Relaxed structures from a DFT study of interstitial Ag in CdTe (F-43m)

They can include metastable forms and reference structures, such as a clean host or a free molecule. Learned potentials proposed many of the starting structures, and made any amorphous part.

A periodic cell (AgCd64Te64, charge +1), relaxed in r2SCAN+rVV10:
129
Lattice="-13.0339 0 13.0339 0 13.0339 13.0339 -13.0339 13.0339 0" pbc="T T T"
Cd -3.252 3.251 0.003
Cd -13.029 13.031 0.004
Cd -9.763 6.536 3.247
Cd -6.497 3.25 3.26
Cd -3.255 6.5 3.255
Cd -13.027 9.781 3.253
Cd -16.281 13.032 3.256
Cd -9.779 13.031 3.254
Cd -13.033 16.283 3.256
Te -4.885 4.882 4.892
Te -8.136 8.144 4.886
Te -11.402 11.4 4.883
Te -14.66 14.656 4.886
Cd -9.762 3.275 6.532
Cd -13.022 6.539 6.512
Cd -6.513 6.518 6.516
Cd -0.005 6.5 6.506
Cd -16.281 9.78 6.508
Cd -9.774 9.779 6.507
Cd -3.274 9.774 6.529
Cd -19.526 13.034 6.514
Cd -13.03 13.034 6.506
Cd -6.546 13.039 6.523
Cd -16.286 16.287 6.51
Cd -9.784 16.29 6.51
Te -11.392 8.152 8.148
Te -14.656 11.403 8.137
Te -17.912 14.663 8.148
Te -11.406 14.655 8.141
Te -14.668 17.915 8.144
Te -8.137 4.895 8.155
Te -4.894 8.142 8.152
Te -8.157 11.395 8.152
Cd -13.025 3.256 9.794
Cd -6.512 3.26 9.773
Cd -9.774 6.524 9.78
Cd -3.257 6.519 9.773
Cd -13.025 9.79 9.759
Cd -6.522 9.778 9.78
Cd -22.799 13.024 9.792
Cd -16.276 13.038 9.759
Cd -9.794 13.026 9.766
Cd -3.253 13.03 9.791
Cd -13.034 16.286 9.757
Cd -13.025 22.807 9.787
Te -11.394 4.886 11.41
Te -14.635 8.107 11.366
Te -8.153 8.151 11.411
Te -17.924 11.414 11.384
Te -11.415 11.408 11.418
Te -4.885 11.393 11.407
Te -8.112 14.629 11.371
Te -21.171 14.661 11.403
Te -14.672 14.674 11.403
Te -17.929 17.93 11.399
Te -11.411 17.918 11.388
Te -14.66 21.173 11.402
Cd -16.376 9.652 12.897
Cd -9.643 16.382 12.9
Cd -13.028 6.501 13.043
Cd -6.521 6.526 13.033
Cd -22.803 9.776 13.029
Cd -9.779 9.78 13.031
Cd -19.561 13.028 13.032
Cd -6.497 13.027 13.042
Cd -13.045 13.056 13.015
Cd -22.81 16.284 13.035
Cd -16.303 16.314 13.024
Cd -13.02 19.566 13.03
Cd -16.282 22.811 13.034
Te -14.756 11.347 14.606
Te -17.935 14.675 14.646
Te -11.325 14.725 14.615
Te -14.659 17.928 14.647
Te -14.66 4.876 14.664
Te -17.918 8.136 14.669
Te -11.411 8.152 14.663
Te -21.18 11.4 14.659
Te -8.14 11.395 14.661
Te -24.436 14.656 14.662
Te -4.881 14.654 14.665
Te -21.188 17.924 14.652
Te -8.128 17.917 14.672
Te -17.915 21.178 14.656
Te -11.397 21.181 14.659
Te -14.657 24.433 14.661
Ag -12.93 12.906 16.155
Cd -9.791 6.506 16.28
Cd -13.059 9.739 16.296
Cd -19.559 9.779 16.283
Cd -16.376 13.031 16.286
Cd -9.711 13.036 16.307
Cd -19.574 16.298 16.288
Cd -12.998 16.366 16.273
Cd -16.28 19.567 16.285
Cd -19.527 22.814 16.286
Te -14.682 8.14 17.933
Te -17.939 11.392 17.935
Te -14.626 14.64 17.901
Te -21.189 14.659 17.916
Te -8.134 14.671 17.941
Te -24.443 17.914 17.914
Te -17.897 17.899 17.889
Te -11.377 17.931 17.93
Te -21.147 21.142 17.891
Te -14.653 21.183 17.916
Te -17.913 24.436 17.917
Te -11.347 11.344 17.98
Cd -19.52 19.521 19.543
Cd -13.003 13.016 19.627
Cd -16.297 16.306 19.557
Cd -22.693 22.687 19.625
Te -14.665 11.386 21.19
Te -17.897 14.634 21.158
Te -11.379 14.667 21.193
Te -21.17 17.908 21.167
Te -14.626 17.896 21.155
Te -24.449 21.162 21.175
Te -17.908 21.167 21.164
Te -21.169 24.443 21.174
Cd -19.52 16.291 22.778
Cd -22.789 19.545 22.795
Cd -16.287 19.518 22.772
Cd -19.541 22.791 22.792
Te -14.657 14.655 24.443
Te -17.909 17.908 24.429
Te -21.173 21.173 24.431
Te -24.435 24.432 24.44
Cd -19.537 19.545 26.048

A periodic cell (AgCd27Te27, charge +1), relaxed in r2SCAN+rVV10 with forces of up to 0.12 eV/Å left:
55
Lattice="9.7754 0 -9.7754 0 9.7754 -9.7754 9.7754 9.7754 0" pbc="T T T"
Te 11.439 11.343 -17.969
Te 17.972 17.863 -17.977
Te 14.635 14.671 -17.923
Cd 16.243 13.085 -16.248
Te 11.409 8.13 -14.662
Te 8.158 11.392 -14.652
Te 11.32 14.62 -14.707
Te 14.711 18.003 -14.709
Te 14.642 11.397 -14.645
Te 17.922 14.67 -14.645
Ag 13.694 15.633 -13.693
Cd 6.646 6.592 -12.986
Cd 9.801 9.766 -13.048
Cd 12.984 12.925 -12.973
Te 11.462 17.858 -11.46
Te 11.406 4.875 -11.41
Te 14.659 8.129 -11.413
Te 17.968 11.341 -11.438
Te 4.9 11.407 -11.407
Te 8.14 14.647 -11.403
Te 8.171 8.203 -11.343
Te 11.354 11.384 -11.35
Te 14.716 14.618 -11.32
Cd 9.792 6.499 -9.792
Cd 13.052 9.762 -9.795
Cd 9.838 19.489 -9.834
Cd 6.649 3.141 -9.726
Cd 3.269 6.514 -9.735
Cd 6.498 9.824 -9.73
Cd 9.738 13.059 -9.729
Te 11.341 8.201 -8.171
Te 14.655 11.387 -8.156
Te 8.15 4.898 -8.145
Te 4.897 8.141 -8.137
Te 8.099 11.449 -8.101
Te 11.41 14.647 -8.137
Cd 6.663 0.054 -6.655
Cd 9.739 3.145 -6.638
Cd 12.986 6.597 -6.637
Cd 3.27 3.269 -6.51
Cd 0.016 6.507 -6.504
Cd 6.504 6.524 -6.497
Cd 3.267 9.762 -6.504
Cd 9.733 9.827 -6.495
Te 4.889 4.879 -4.885
Te 8.138 8.143 -4.894
Te 11.408 11.408 -4.898
Cd 3.265 0.044 -3.263
Cd 0.011 3.263 -3.264
Cd 6.515 3.272 -3.26
Cd 3.256 6.514 -3.258
Cd 9.734 6.518 -3.261
Cd 6.504 9.764 -3.264
Cd 3.264 3.263 -0.014
Cd 6.5 6.502 -0.015

A periodic cell (AgCd27Te27, charge +1), relaxed in HSE06:
55
Lattice="9.7754 0 -9.7754 0 9.7754 -9.7754 9.7754 9.7754 0" pbc="T T T"
Te 11.423 11.385 -17.928
Te 14.663 14.639 -17.936
Te 17.91 17.881 -17.934
Te 11.401 8.121 -14.669
Te 14.662 11.387 -14.68
Te 11.353 14.607 -14.721
Te 17.917 14.645 -14.682
Te 14.682 17.937 -14.696
Te 8.138 11.382 -14.639
Cd 6.574 6.518 -13.038
Cd 9.793 9.753 -13.034
Cd 13.032 12.98 -13.041
Ag 13.017 16.235 -13.048
Te 11.399 4.87 -11.418
Te 8.146 8.146 -11.399
Te 14.654 8.124 -11.418
Te 4.874 11.386 -11.408
Te 11.394 11.389 -11.406
Te 17.912 11.388 -11.447
Te 8.129 14.632 -11.413
Te 14.698 14.616 -11.371
Te 11.351 17.935 -11.398
Cd 9.791 6.519 -9.802
Cd 6.505 9.777 -9.778
Cd 13.027 9.755 -9.8
Cd 9.759 13.021 -9.782
Cd 9.691 0.074 -9.708
Cd 6.593 3.173 -9.701
Cd 3.236 6.516 -9.738
Te 8.137 4.907 -8.156
Te 4.875 8.138 -8.157
Te 11.389 8.143 -8.16
Te 8.13 11.39 -8.16
Te 14.627 11.389 -8.154
Te 11.383 14.641 -8.159
Cd 6.583 0.071 -6.598
Cd 9.68 3.171 -6.606
Cd 13.032 6.516 -6.583
Cd 3.245 3.278 -6.515
Cd 0.006 6.512 -6.516
Cd 6.482 6.523 -6.516
Cd 3.255 9.754 -6.503
Cd 9.757 9.779 -6.537
Cd 6.515 13.027 -6.528
Te 4.879 4.872 -4.896
Te 8.127 8.14 -4.915
Te 11.383 11.398 -4.917
Cd 3.235 0.05 -3.275
Cd 0.007 3.268 -3.277
Cd 6.485 3.256 -3.259
Cd 3.255 6.505 -3.265
Cd 9.698 6.505 -3.279
Cd 6.493 9.752 -3.273
Cd 3.256 3.267 -0.02
Cd 6.499 6.503 -0.025

A periodic cell (AgCd27Te27, net moment 1 μB), relaxed in HSE06:
55
Lattice="9.7754 0 -9.7754 0 9.7754 -9.7754 9.7754 9.7754 0" pbc="T T T"
Te 14.683 14.653 -17.977
Te 11.406 11.404 -17.922
Te 17.927 17.92 -17.931
Cd 13.034 9.784 -16.292
Te 11.411 8.148 -14.661
Te 8.138 11.401 -14.665
Te 14.66 11.393 -14.659
Te 17.966 14.656 -14.683
Te 14.659 17.94 -14.673
Ag 14.65 14.621 -14.647
Te 11.366 14.652 -14.645
Cd 9.762 9.774 -13.059
Cd 6.548 6.542 -13.005
Cd 13.034 6.524 -13.033
Cd 16.296 9.78 -13.033
Cd 12.956 12.982 -12.948
Te 11.406 4.883 -11.409
Te 8.156 8.144 -11.393
Te 14.66 8.147 -11.414
Te 4.891 11.397 -11.414
Te 11.361 11.352 -11.362
Te 17.921 11.404 -11.408
Te 8.143 14.656 -11.417
Te 14.643 14.654 -11.359
Te 11.4 17.921 -11.401
Cd 9.777 0.016 -9.777
Cd 6.523 3.255 -9.764
Cd 9.775 6.5 -9.778
Cd 6.499 9.775 -9.783
Cd 13.06 9.772 -9.759
Cd 9.774 13.074 -9.77
Cd 3.246 6.541 -9.749
Te 11.389 8.143 -8.162
Te 8.179 11.362 -8.177
Te 8.145 4.884 -8.145
Te 4.892 8.148 -8.138
Te 14.662 11.403 -8.14
Te 11.414 14.657 -8.138
Cd 13.005 6.534 -6.561
Cd 6.584 12.995 -6.583
Cd 6.526 0.01 -6.527
Cd 3.267 3.267 -6.508
Cd 9.767 3.256 -6.519
Cd 0.025 6.54 -6.53
Cd 6.519 6.523 -6.516
Cd 9.791 9.776 -6.493
Te 4.889 4.89 -4.886
Te 8.141 8.147 -4.892
Te 11.414 11.402 -4.889
Cd 3.254 0.008 -3.254
Cd 0.012 3.256 -3.258
Cd 6.512 3.265 -3.262
Cd 9.757 6.54 -3.249
Cd 3.256 3.251 -0.016
Cd 6.535 6.539 -0.029

A periodic cell (AgCd27Te27, net moment 1 μB), relaxed in HSE06:
55
Lattice="9.7754 0 -9.7754 0 9.7754 -9.7754 9.7754 9.7754 0" pbc="T T T"
Te 11.415 11.396 -17.933
Te 14.657 14.645 -17.936
Te 17.912 17.893 -17.931
Te 11.397 8.125 -14.672
Te 14.659 11.383 -14.678
Te 11.342 14.587 -14.73
Te 17.916 14.65 -14.675
Te 14.709 17.946 -14.726
Te 8.133 11.393 -14.649
Cd 6.529 6.514 -13.042
Cd 9.777 9.766 -13.046
Cd 13.032 13.002 -13.039
Ag 13.022 16.255 -13.042
Te 11.399 4.873 -11.419
Te 8.139 8.139 -11.411
Te 14.657 8.127 -11.415
Te 4.863 11.378 -11.423
Te 11.394 11.384 -11.408
Te 17.918 11.4 -11.437
Te 8.129 14.638 -11.419
Te 14.712 14.59 -11.358
Te 11.326 17.945 -11.366
Cd 9.785 6.522 -9.799
Cd 6.499 9.775 -9.787
Cd 13.038 9.769 -9.785
Cd 9.763 13.029 -9.785
Cd 13.014 16.288 -9.78
Cd 9.699 0.05 -9.723
Cd 6.582 3.18 -9.712
Te 8.137 4.916 -8.155
Te 4.868 8.133 -8.162
Te 11.397 8.138 -8.157
Te 8.132 11.387 -8.16
Te 11.39 14.648 -8.16
Te 14.634 11.401 -8.148
Cd 6.569 0.047 -6.59
Cd 9.689 3.181 -6.598
Cd 6.486 6.523 -6.518
Cd 13.033 6.515 -6.545
Cd 3.245 9.766 -6.519
Cd 9.766 9.776 -6.527
Cd 6.512 13.033 -6.525
Cd 13.015 13.04 -6.521
Cd 9.767 16.292 -6.529
Te 4.874 4.873 -4.897
Te 8.131 8.134 -4.905
Te 11.399 11.384 -4.899
Cd 6.489 3.251 -3.262
Cd 3.254 6.513 -3.265
Cd 9.739 6.507 -3.272
Cd 6.509 9.766 -3.261
Cd 13.014 9.752 -3.273
Cd 9.778 13.035 -3.278
Cd 3.255 3.259 -0.017
Cd 6.515 6.512 -0.01

A periodic cell (AgCd27Te27, charge -1), relaxed in HSE06:
55
Lattice="9.7754 0 -9.7754 0 9.7754 -9.7754 9.7754 9.7754 0" pbc="T T T"
Te 14.697 14.654 -18.025
Te 11.411 11.405 -17.917
Te 17.929 17.922 -17.93
Cd 13.039 16.264 -16.305
Te 11.406 8.152 -14.654
Te 8.142 11.397 -14.66
Te 14.66 11.359 -14.653
Te 18.008 14.657 -14.694
Te 14.658 17.97 -14.678
Ag 14.65 14.626 -14.648
Te 11.322 14.654 -14.633
Cd 13.03 6.528 -13.028
Cd 9.759 9.773 -13.045
Cd 12.985 13.014 -12.975
Cd 16.286 16.278 -13.041
Te 11.4 4.891 -11.401
Te 8.131 8.121 -11.42
Te 14.653 8.152 -11.408
Te 4.894 11.392 -11.412
Te 11.376 11.366 -11.376
Te 17.918 11.404 -11.41
Te 8.145 14.649 -11.416
Te 11.399 17.923 -11.401
Te 14.632 14.656 -11.313
Cd 9.779 0.02 -9.776
Cd 6.521 3.257 -9.759
Cd 9.775 6.524 -9.779
Cd 6.513 9.775 -9.789
Cd 13.047 9.771 -9.755
Cd 9.773 13.066 -9.769
Cd 3.241 6.544 -9.735
Te 8.153 4.893 -8.153
Te 8.164 11.374 -8.161
Te 11.413 8.12 -8.137
Te 4.9 8.154 -8.144
Te 14.658 11.401 -8.145
Te 11.411 14.651 -8.138
Cd 6.552 13.024 -6.553
Cd 6.523 0.019 -6.526
Cd 3.266 3.262 -6.51
Cd 9.762 3.258 -6.516
Cd 0.037 6.541 -6.532
Cd 6.524 6.527 -6.521
Cd 3.264 9.775 -6.511
Cd 9.796 9.774 -6.506
Te 4.889 4.891 -4.887
Te 8.146 8.151 -4.9
Te 11.411 11.398 -4.893
Cd 3.256 0.013 -3.26
Cd 0.018 3.257 -3.26
Cd 6.513 3.26 -3.261
Cd 6.519 9.769 -3.26
Cd 9.743 6.543 -3.246
Cd 3.258 3.252 -0.021
Cd 6.541 6.543 -0.043

A periodic cell (AgCd27Te27, charge +1), relaxed in DD-RSH-CAM:
55
Lattice="9.7754 0 -9.7754 0 9.7754 -9.7754 9.7754 9.7754 0" pbc="T T T"
Te 11.423 11.385 -17.928
Te 14.664 14.639 -17.937
Te 17.909 17.881 -17.934
Te 11.401 8.121 -14.668
Te 14.664 11.387 -14.681
Te 11.351 14.605 -14.723
Te 17.918 14.644 -14.683
Te 14.684 17.94 -14.698
Te 8.138 11.383 -14.639
Cd 6.578 6.518 -13.038
Cd 9.793 9.753 -13.035
Cd 13.032 12.975 -13.041
Ag 13.017 16.236 -13.048
Te 11.399 4.87 -11.418
Te 8.147 8.148 -11.398
Te 14.654 8.124 -11.418
Te 4.875 11.387 -11.407
Te 11.393 11.389 -11.404
Te 17.912 11.388 -11.447
Te 8.128 14.631 -11.412
Te 14.7 14.615 -11.368
Te 11.349 17.937 -11.396
Cd 9.791 6.518 -9.802
Cd 6.506 9.777 -9.777
Cd 13.027 9.755 -9.799
Cd 9.758 13.019 -9.781
Cd 9.693 0.072 -9.71
Cd 6.592 3.174 -9.702
Cd 3.236 6.516 -9.733
Te 8.137 4.908 -8.156
Te 4.876 8.14 -8.156
Te 11.388 8.145 -8.161
Te 8.13 11.391 -8.16
Te 14.626 11.39 -8.154
Te 11.381 14.64 -8.158
Cd 6.582 0.069 -6.596
Cd 9.681 3.171 -6.606
Cd 13.031 6.516 -6.588
Cd 3.245 3.277 -6.516
Cd 0.005 6.512 -6.517
Cd 6.482 6.522 -6.516
Cd 3.255 9.754 -6.504
Cd 9.757 9.78 -6.538
Cd 6.516 13.026 -6.528
Te 4.879 4.872 -4.896
Te 8.126 8.142 -4.916
Te 11.382 11.4 -4.918
Cd 3.235 0.054 -3.275
Cd 6.485 3.255 -3.26
Cd 3.255 6.505 -3.265
Cd 9.693 6.504 -3.28
Cd 6.494 9.752 -3.272
Cd 9.782 13.043 -3.277
Cd 3.255 3.266 -0.019
Cd 6.5 6.502 -0.025

A periodic cell (AgCd27Te27, net moment 1 μB), relaxed in DD-RSH-CAM:
55
Lattice="9.7754 0 -9.7754 0 9.7754 -9.7754 9.7754 9.7754 0" pbc="T T T"
Te 14.685 14.653 -17.974
Te 11.407 11.405 -17.921
Te 17.927 17.92 -17.93
Cd 13.035 9.784 -16.291
Te 11.412 8.148 -14.662
Te 8.138 11.402 -14.665
Te 14.66 11.396 -14.658
Te 17.963 14.656 -14.684
Te 14.659 17.938 -14.673
Ag 14.65 14.622 -14.648
Te 11.369 14.652 -14.644
Cd 9.761 9.774 -13.06
Cd 6.553 6.547 -12.999
Cd 13.034 6.523 -13.033
Cd 16.295 9.78 -13.034
Cd 12.951 12.975 -12.944
Te 11.406 4.883 -11.409
Te 14.66 8.147 -11.414
Te 8.161 8.15 -11.389
Te 11.355 11.347 -11.356
Te 4.89 11.398 -11.414
Te 17.92 11.405 -11.409
Te 8.142 14.656 -11.418
Te 14.642 14.654 -11.362
Te 11.401 17.921 -11.402
Cd 9.777 0.016 -9.777
Cd 6.522 3.255 -9.765
Cd 9.775 6.499 -9.778
Cd 6.497 9.775 -9.784
Cd 13.062 9.772 -9.759
Cd 9.774 13.076 -9.77
Cd 3.247 6.54 -9.749
Te 11.383 8.149 -8.166
Te 8.185 11.356 -8.183
Te 8.145 4.884 -8.145
Te 4.892 8.148 -8.137
Te 14.663 11.404 -8.14
Te 11.415 14.657 -8.137
Cd 12.999 6.539 -6.567
Cd 6.589 12.988 -6.588
Cd 6.525 0.01 -6.526
Cd 3.268 3.267 -6.508
Cd 9.768 3.256 -6.518
Cd 0.025 6.539 -6.53
Cd 6.519 6.522 -6.516
Cd 9.792 9.776 -6.491
Te 4.889 4.891 -4.886
Te 8.14 8.147 -4.892
Te 11.414 11.403 -4.888
Cd 3.255 0.008 -3.255
Cd 0.011 3.256 -3.259
Cd 6.512 3.264 -3.263
Cd 9.757 6.539 -3.25
Cd 3.257 3.252 -0.015
Cd 6.534 6.538 -0.03

A periodic cell (AgCd27Te27, net moment 1 μB), relaxed in DD-RSH-CAM:
55
Lattice="9.7754 0 -9.7754 0 9.7754 -9.7754 9.7754 9.7754 0" pbc="T T T"
Te 11.416 11.396 -17.932
Te 14.658 14.644 -17.937
Te 17.912 17.892 -17.932
Te 11.398 8.125 -14.671
Te 14.661 11.382 -14.679
Te 11.34 14.584 -14.732
Te 17.917 14.65 -14.676
Te 14.712 17.948 -14.729
Te 8.133 11.394 -14.648
Cd 6.533 6.514 -13.041
Cd 9.778 9.765 -13.046
Cd 13.032 12.996 -13.039
Ag 13.022 16.256 -13.042
Te 11.4 4.874 -11.419
Te 8.14 8.141 -11.41
Te 14.657 8.127 -11.415
Te 4.863 11.379 -11.422
Te 11.393 11.384 -11.407
Te 17.918 11.4 -11.439
Te 8.127 14.637 -11.418
Te 14.715 14.587 -11.355
Te 11.322 17.947 -11.363
Cd 9.785 6.522 -9.8
Cd 6.499 9.775 -9.787
Cd 13.038 9.768 -9.786
Cd 9.762 13.028 -9.784
Cd 13.014 16.288 -9.775
Cd 9.699 0.051 -9.722
Cd 6.583 3.18 -9.711
Te 8.137 4.918 -8.155
Te 4.869 8.135 -8.16
Te 11.395 8.139 -8.158
Te 8.132 11.387 -8.16
Te 11.389 14.648 -8.159
Te 14.632 11.401 -8.148
Cd 6.57 0.048 -6.591
Cd 9.688 3.18 -6.598
Cd 6.485 6.522 -6.517
Cd 13.032 6.515 -6.549
Cd 3.244 9.765 -6.519
Cd 9.766 9.776 -6.528
Cd 6.513 13.032 -6.525
Cd 13.015 13.041 -6.52
Cd 9.768 16.292 -6.528
Te 4.874 4.874 -4.897
Te 8.13 8.135 -4.906
Te 11.398 11.386 -4.9
Cd 6.488 3.251 -3.263
Cd 3.254 6.512 -3.265
Cd 9.735 6.506 -3.272
Cd 6.509 9.766 -3.261
Cd 13.014 9.755 -3.273
Cd 9.778 13.035 -3.278
Cd 3.255 3.259 -0.018
Cd 6.514 6.511 -0.011

A periodic cell (AgCd27Te27, charge -1), relaxed in DD-RSH-CAM:
55
Lattice="9.7754 0 -9.7754 0 9.7754 -9.7754 9.7754 9.7754 0" pbc="T T T"
Te 14.697 14.654 -18.025
Te 11.411 11.405 -17.917
Te 17.929 17.922 -17.93
Cd 13.039 16.264 -16.305
Te 11.406 8.152 -14.654
Te 8.142 11.397 -14.66
Te 14.66 11.359 -14.653
Te 18.008 14.657 -14.694
Te 14.658 17.97 -14.678
Ag 14.65 14.626 -14.648
Te 11.322 14.654 -14.633
Cd 13.03 6.528 -13.028
Cd 9.759 9.773 -13.045
Cd 12.985 13.014 -12.975
Cd 16.286 16.278 -13.041
Te 11.4 4.891 -11.401
Te 8.131 8.121 -11.42
Te 14.653 8.152 -11.408
Te 4.894 11.392 -11.412
Te 11.376 11.366 -11.376
Te 17.918 11.404 -11.41
Te 8.145 14.649 -11.416
Te 11.399 17.923 -11.401
Te 14.632 14.656 -11.313
Cd 9.779 0.02 -9.776
Cd 6.521 3.257 -9.759
Cd 9.775 6.524 -9.779
Cd 6.513 9.775 -9.789
Cd 13.047 9.771 -9.755
Cd 9.773 13.066 -9.769
Cd 3.241 6.544 -9.735
Te 8.153 4.893 -8.153
Te 8.164 11.374 -8.161
Te 11.413 8.12 -8.137
Te 4.9 8.154 -8.144
Te 14.658 11.401 -8.145
Te 11.411 14.651 -8.138
Cd 6.552 13.024 -6.553
Cd 6.523 0.019 -6.526
Cd 3.266 3.262 -6.51
Cd 9.762 3.258 -6.516
Cd 0.037 6.541 -6.532
Cd 6.524 6.527 -6.521
Cd 3.264 9.775 -6.511
Cd 9.796 9.774 -6.506
Te 4.889 4.891 -4.887
Te 8.146 8.151 -4.9
Te 11.411 11.398 -4.893
Cd 3.256 0.013 -3.26
Cd 0.018 3.257 -3.26
Cd 6.513 3.26 -3.261
Cd 6.519 9.769 -3.26
Cd 9.743 6.543 -3.246
Cd 3.258 3.252 -0.021
Cd 6.541 6.543 -0.043
